First-principles data

- HfZrTi$_{2}$N$_{4}$ in Cm, +3% [010] uniaxial strain: GGA-PBEsol cell length a 10.17 Å, lattice constant b 3.192 Å, c lattice constant 5.343 Å, density 8.183 g/cc, mean nearest-neighbour (NN) spacing 2.136 Å, d$_{min}$(N–first shell) 2.101 Å
- rock-salt NaF in Fm-3m: GGA-PBE density 2.692 g/cc, mean nearest-neighbour (NN) spacing 2.348 Å, cell length a 4.697 Å, mean F-site bond distance (CN = 6) 2.348 Å; vs measured: density = 2.79 g/cm³ (293 K), a = 4.62 Å (298 K, x-ray diffraction)
- cubic barium chloride in Fm-3m: PET-MAD-S 1.6 (machine-learned potential) cell volume per atom 32.9 Å^3/atom; vs measured: volume = 32.95 Å³/atom (diffraction)
- SnMoSe$_{4}$ in P3m1: r²SCAN+rVV10 formation energy -0.36 eV per atom
- AuBiBr$_{4}$ in Cmmm: PET-MAD-S 1.6+D3(BJ) (machine-learned potential) formation energy -0.65 eV per atom
- Si$_{3}$Ge$_{3}$N$_{8}$ in Pm, (001) biaxial strain, ε = +1.2%: GGA-PBE directional harmonic mean hole mass ⟨1/m$_{h}$*⟩⁻¹ 1.229 m_0, average of the two in-plane principal stresses (tension taken as positive) 4.495 GPa
- TiNbCSi in R3m, under 5 GPa pressure: GGA-PBE cell length a 3.053 Å, c lattice constant 19.78 Å, density 5.646 g/cc, mean nearest-neighbour (NN) spacing 2.270 Å, d$_{min}$(Nb–first shell) 2.178 Å, longest center-to-vertex distance in the Nb coordination polyhedron 2.178 Å
- PtS$_{2}$ (platinum disulfide), ultrathin sheet: HSEsol E$_{vac}$ − E$_{VBM}$ 7.01 eV
- TaIrAl$_{2}$ in I-4m2: DFT-LDA DOS(E$_{F}$) 0.572 states/eV per atom, average Fermi velocity 3.501 10⁵ m/s
- ReSeTe, ultrathin sheet: GGA-PBEsol (remark: doubtful: the cell's symmetry or starting geometry may have kept it from a lower structure) DOS near E$_{F}$ (about ±0.2 eV) 0.890 states/eV per atom
- MgGe$_{3}$O$_{7}$ in C2: HSE06@PBE calculated smallest direct gap 4.859 eV
- CuAgCl$_{2}$ in P-4m2, under 3 GPa pressure: MACE-MPA-0 (machine-learned potential) (remark: doubtful: it relaxed to a cell whose proportions differ from the given one's by over 8%) wavenumber of the lowest-lying optical phonon at the Brillouin zone centre (negative if imaginary) 19.14 cm⁻¹
- MnNiAgCd in P4mm, lattice fixed to that of MnNiAgGa: GGA-PBE DOS near E$_{F}$ (about ±0.2 eV) 0.721 states/eV per atom, average Fermi velocity 3.549 10⁵ m/s, spin polarisation near the Fermi level -53.57 %, largest local spin magnetic moment μ$_{spin}$ 3.373 Bohr magnetons
- alpha-Ga2O3 in R-3c, +2.4% uniaxial strain along [11-20], other dimensions held: HSE06@PBE calculated smallest direct gap 4.246 eV; vs measured: unstrained Ga2O3 (α (corundum), R-3c): smallest direct gap = 5.3 eV
- HfNbSi$_{2}$O$_{8}$ in P2, under uniaxial strain of -3.6% in the [100] direction, other dimensions fixed: GGA-PBE (remark: doubtful) E(ε) − E(0) 10.31 meV atom⁻¹
- IrCo$_{3}$Si$_{8}$ in Cmmm: DFT-LDA DOS near E$_{F}$ (about ±0.4 eV) 0.323 states/eV per atom
- Nb$_{2}$S$_{3}$Se in P3m1: PBE+D3(BJ) cell volume per atom 19.3 Å^3/atom
- Heusler Ni2MnGe in Fm-3m: LDA (VWN) DOS near E$_{F}$ (about ±0.2 eV) 0.707 states/eV per atom, average Fermi velocity 3.868 10⁵ m/s, spin polarisation near the Fermi level -24.84 %, largest local spin magnetic moment μ$_{spin}$ 3.291 Bohr magnetons
- Ni$_{4}$TiGeO$_{8}$ in F-43m: r²SCAN (remark: not the ground state) largest local spin magnetic moment μ$_{spin}$ 1.636 Bohr magnetons
- In$_{4}$GaN$_{5}$ in R-3m: MACE-MPA-0 (machine-learned potential) G$_{H}$ 87.66 GPa, polycrystalline Young's modulus (Hill) 225.7 GPa, single-crystal elastic constant C11 299.5 GPa, single-crystal elastic constant C12 133.0 GPa, single-crystal elastic constant C13 99.55 GPa, single-crystal elastic constant C33 330.8 GPa
- zinc blende aluminum phosphide in F-43m, (110) biaxial strain, ε = +1.2%: SevenNet-l3i5+D3(BJ) (machine-learned potential) E(ε) − E(0) 3.162 meV atom⁻¹, average of the two in-plane principal stresses (tension taken as positive) 2.065 GPa
- Pb$_{3}$SnTi$_{2}$O$_{9}$ in P4mm: GGA-PBE density 7.495 g/cc, mean nearest-neighbour (NN) spacing 2.038 Å, cell length a 3.866 Å, c lattice constant 14.53 Å, mean Sn-site bond distance (CN = 5) 2.052 Å
- CoNiAl$_{2}$ in P2$_{1}$, -3% [100] uniaxial strain: revTPSS DOS near E$_{F}$ (about ±0.2 eV) 0.734 states/eV per atom
- In$_{5}$AlN$_{3}$Sb$_{3}$ in Pm: PET-OMAD-S (machine-learned potential) formation energy 0.05 eV per atom
- Li$_{2}$TaNbO$_{6}$ in Fm-3m: r²SCAN density 5.238 g/cc, mean nearest-neighbour (NN) spacing 2.128 Å, cell length a 7.865 Å, mean Li-site bond distance (CN = 12) 2.781 Å
- ZrTaN$_{2}$ in P-6: SevenNet-l3i5 (machine-learned potential) (remark: without LO-TO splitting) highest phonon wavenumber at q = 0 (without LO–TO splitting) 615 cm⁻¹
- GaAl$_{5}$P$_{3}$As$_{3}$ in P3m1: PET-OMat-S (machine-learned potential) G$_{H}$ 42.97 GPa, polycrystalline Young's modulus (Hill) 107.6 GPa, single-crystal elastic constant C11 137.1 GPa, single-crystal elastic constant C12 43.97 GPa, single-crystal elastic constant C13 35.57 GPa, single-crystal elastic constant C33 147.8 GPa
- NbSSe, ultrathin sheet: GGA-PBE (remark: doubtful) E$_{vac}$ − E$_{F}$ 5.83 eV
- HfTaC$_{2}$ in Cm, (001) biaxial strain, ε = -3%: GGA-PBE calculated band gap 0.00 eV
- antifluorite Mg2Sn in Fm-3m: DFT-LDA cell volume per atom 24.7 Å^3/atom; vs measured: volume = 25.80 Å³/atom (diffraction)
- KLaO$_{2}$ in R-3m: MS2 directional harmonic mean hole mass ⟨1/m$_{h}$*⟩⁻¹ 1.586 m_0
- Ru$_{5}$NiGe$_{3}$Si$_{3}$ in Imm2: WC DOS near E$_{F}$ (about ±0.4 eV) 0.430 states/eV per atom